At the PBEsol level, orthorhombic SiGe in #40 shows a theoretical smallest direct gap of 0.364 eV. At the PBEsol level, HgZn3S3Se in P3m1 (+3% uniaxial strain along [1-100]) shows a theoretical smallest direct gap of 0.754 eV. According to HSE06@PBE, tetragonal AlGa2YN4 in #111 has a theoretical smallest direct gap of 3.183 eV. According to GLLB-SC, anatase (titanium dioxide) ([100]–[001] shear strain: +4.5%) has a theoretical smallest direct gap of 4.580 eV. Experimentally, unstrained TiO2 (anatase, I41/amd) has a smallest direct gap of 3.98 eV (experiment quoted from earlier work). According to GW (G0W0 from PBE), trigonal Ga3InN4 in #156 (under uniaxial strain of -3% in the [0001] direction) has a theoretical smallest direct gap of 1.751 eV. In experiments on Ga3InN4 (alloy, P63mc), the band gap is 2.55 eV (film, 105 nm, 295 K, optical transmission). At the HSE06 level, SbNbO4 in Cmmm shows a theoretical smallest direct gap of 1.222 eV. Experimentally, SbNbO4 (Pna21) has a band gap of 3.1 eV (powder). According to PBE, Te2GeO6 in P21/c has a theoretical smallest direct gap of 3.684 eV. At the B3PW91 level, trigonal HfSSe in #156 shows a theoretical smallest direct gap of 2.855 eV. According to HSE06@PBE, trigonal ZnMgO2 in #156 has a theoretical smallest direct gap of 3.588 eV. In the lab, ZnMgO2 (alloy, P63mc) shows a band gap of 4.5 eV (film). According to PBE, trigonal Al2YN3 in #156 has a theoretical smallest direct gap of 2.640 eV. At the PBE0@PBE level, tetragonal GaInPAs in #115 (+1.5% isotropic strain within the (001) plane) shows a theoretical smallest direct gap of 1.738 eV. At the PBEsol level, orthorhombic hafnium silicate in #65 (at a pressure of 3 GPa) (remark: doubtful) shows a theoretical smallest direct gap of 1.748 eV.